Calculated properties

compound, space group, case, measured, method, result
trigonal Hf1 La1 O6 Sb1, P312, -, -, hybrid DFT (HSE06), calculated min. direct gap 5.23 eV
cubic Mg3 Se4 Zn1, P4̄3m, "temperature: 300, mass of: Mg, mass: 112.4", -, "Boltzmann equation in r2SCAN+rVV10, with Mg's mass set to 112.4", "directionally averaged κ_L at 300 K from the r2SCAN phonon BTE with one element's mass altered 10.26 W m⁻¹ K⁻¹; r2SCAN Boltzmann-transport lattice thermal conductivity κ_l along the best-conducting direction at 300 K after mass substitution on one element 10.26 W m⁻¹ K⁻¹; lattice thermal conductivity along the least conductive direction at 300 K (BTE, r2SCAN, one element's atomic mass modified) 10.26 W m⁻¹ K⁻¹; lattice thermal conductivity anisotropy κ_max/κ_min at 300 K with one element's mass changed (BTE, r2SCAN) 1.00; mean phonon thermal conductivity of the isotopically pure crystal at 300 K from the Boltzmann transport equation in r2SCAN, with the mass of one element altered 10.78 W m⁻¹ K⁻¹; mean phonon Γ/ω at 300 K (r2SCAN BTE, atomic mass of one species altered) 1.26 %"
tetragonal La2 O4 Pt1, I4/mmm, -, -, DFT (r2SCAN), bulk modulus K 142 GPa
tetragonal Hg2 P4 Si1 Sn1(103) surface, I4̄, -, -, DFT (r2SCAN), surface energy per unit area 0.7 J/m^2
tetragonal Se1 Ta3, P4/nmm, -, -, DFT (r2SCAN), "electrical resistivity due to phonon scattering at 300 K in the direction of highest conductivity, calculated with r²SCAN 26.67 μΩ·cm; resistivity anisotropy ρ_max/ρ_min (r2SCAN) 11.71; ρ_ph(77 K) from Ziman's formula with r2SCAN 6.50 μΩ·cm; phonon-limited (1/ρ)(dρ/dT) at T = 300 K from r2SCAN 0.355 % per K; Drude mean free time of electrons at 300 K from the r2SCAN functional 8.7 fs; r2SCAN plasma frequency 3.83 eV"
monoclinic Ge1 In2 S4, C2/m, -, -, TASK, calculated direct–fundamental bandgap difference (TASK) 0.55 eV
tetragonal B4 Y1, P4/mbm, -, "density = 4.36 g/cm³ (tetragonal, theoretical (X-ray) density)", DFT (r2SCAN), ρ 4.33 g/cc; E_hull (compound itself excluded from the hull) -115 meV per atom; atomisation energy per atom 6.44 eV/atom; DOS at the Fermi level 0.10 per eV per atom
orthorhombic Cd5 S4 Se1, Cmc2₁, -, -, r2SCAN+rVV10, bulk modulus K 61 GPa
antifluorite Mg₂Ge, -, -, "thermal conductivity = 13 W/(m K) (298 K, undoped)", Boltzmann equation in the hybrid HSE06, "coherence fraction κ_C/κ_L at 300 K (HSE06, BTE) 2.14 %; lattice thermal conductivity anisotropy ratio κ_max/κ_min at 300 K (BTE, HSE06) 1.00; lattice contribution to the thermal conductivity at 300 K, minimized over direction (Boltzmann equation, HSE06 hybrid functional) 9.50 W m⁻¹ K⁻¹; HSE06-BTE average phonon linewidth normalized by frequency at 300 K 1.24 %; orientationally averaged κ_ph at T = 300 K from the BTE with HSE06 force constants 9.50 W m⁻¹ K⁻¹; directionally averaged HSE06 κ_L at 300 K with 20 nm grains 4.73 W m⁻¹ K⁻¹"
tetragonal O4 Pt1 Sc2, I4/mmm, -, -, DFT (r2SCAN), magnetic moment 0.0 μB per atom
ilmenite-type MgTiO₃, -, -, -, DFT (r2SCAN), maximum directional lattice thermal conductivity at 300 K from the Boltzmann transport equation with r2SCAN 12.30 W m⁻¹ K⁻¹
orthorhombic K2 Mn1 S2, Ibam, -, "ordered moment = 2.279 μB (orthorhombic K2 Mn1 S2 type, single crystal, for Mn, 4 K, single-crystal neutron diffraction)", r2SCAN+rVV10, max. atomic moment 4.03 Bohr magnetons; magnetic polarization J 0.00 T; ferromagnetic stabilization energy relative to the lowest competing magnetic order -215 meV per magnetic atom
CrTiSbO6, P-421m, -, -, r2SCAN+U, ρ 5.45 g/cc; E_hull (compound itself excluded from the hull) 12 meV per atom
monoclinic Al2 Te6 Zn3(201̄) surface, C2, -, -, DFT (r2SCAN), surface energy per unit area 0.3 J/m^2
rhombohedral O9 Ra3 Y4, R32, -, -, DD-RSH-CAM with spin-orbit coupling, calculated difference between the lowest direct and fundamental band gaps (E_dir − E_g) in DD-RSH-CAM 0.05 eV
Mg2CdS3, Cmc21, -, -, DFT (r2SCAN), ρ 3.02 g/cc; E_hull (compound itself excluded from the hull) 15 meV per atom; atomisation energy per atom 3.60 eV/atom
monoclinic C3 Hf2 Nb2, C2/m, -, -, DFT (r2SCAN), bulk modulus K 218 GPa
baddeleyite-type TaON, -, "gap: HSE06, wavelength: 450, thickness: 500", -, "r2SCAN+rVV10 with independent particles and HSE06's gap, at 450 nm", refractive index at 450 nm (for photon energies below the direct gap) 2.94; refractive-index anisotropy Δn at 450 nm (when below the direct energy gap) 0.303
MoSeS, P-3m1, -, -, TASK, calculated direct–fundamental bandgap difference (TASK) 0.74 eV
orthorhombic C4 Mg1 Sc3(100) surface, Immm, -, -, DFT (r2SCAN), surface energy per unit area 1.6 J/m^2
SrRh2Ga3, Cmcm, (110) surface, -, DFT (r2SCAN), surface energy per unit area 1.1 J/m^2
CdI2-type SiS₂, -, "temperature: 300, bands: hse06, carriers: holes, doping: 19", -, phonons at Γ and the response to a field (r2SCAN+rVV10), AMSET input static dielectric constant ε_0 10.7; effective polar optical phonon energy 62 meV
B2 HfRu, Pm3̄m, -, -, DFT (r2SCAN), "r2SCAN square-wire resistivity ρ (w = 8 nm, T = 300 K) 36.8 μΩ·cm"
monoclinic Bi1 Sb3 Se6, P2₁/m, -, -, perturbation theory (r2SCAN), ε_∞ used in AMSET 15.7